Computed values

* olivine-type lithium nickel phosphate: BLYP lattice constant a 10.236 Å, lattice constant b 5.986 Å, lattice constant c 4.763 Å [measured: a = 10.032, b = 5.852, c = 4.678 Å (olivine, powder XRD, on the paper's own axes)]
* trigonal MnBr₂ (manganese(II) bromide) [P-3m1, trigonal]: GGA-PBE energy of formation -0.79 eV per atom [measured: formation enthalpy = -384.9 kJ/mol (hexagonal, 298 K)]
* diamond (carbon), on the r2SCAN structure: r2SCAN with independent particles and HSE06's gap, at 589 nm refractive index 2.33, birefringence 0.000 [measured: refractive index = 2.42 (diamond, visible light); C (graphite, P63/mmc): size of the birefringence = 0.5 (single crystal)]
* fluorite-type AuIn₂: r2SCAN+D4 elastic constant C33 97.9 GPa, elastic constant C44 25.7 GPa, elastic constant C66 25.7 GPa
* monoclinic Cs2 Ge3 S8 Zn1 [P2₁/c, monoclinic], on the r2SCAN+rVV10 structure: LC-ωPBE (remark: it relaxed far from the starting structure) calculated least direct gap 8.32 eV
* tetragonal Fe2 Ge3 [P-4c2, tetragonal]: r²SCAN calculated least direct gap 0.58 eV
* tetragonal Ge3 Ru2 [P-4c2, tetragonal]: r2SCAN0 energy of formation -0.52 eV per atom
* rhombohedral B9 Ba1 Li1 O15 [R-3c, rhombohedral]: RPBE lattice constant a 11.326 Å, lattice constant c 17.376 Å [measured: a = 10.964, c = 17.033 Å (293 K, diffraction)]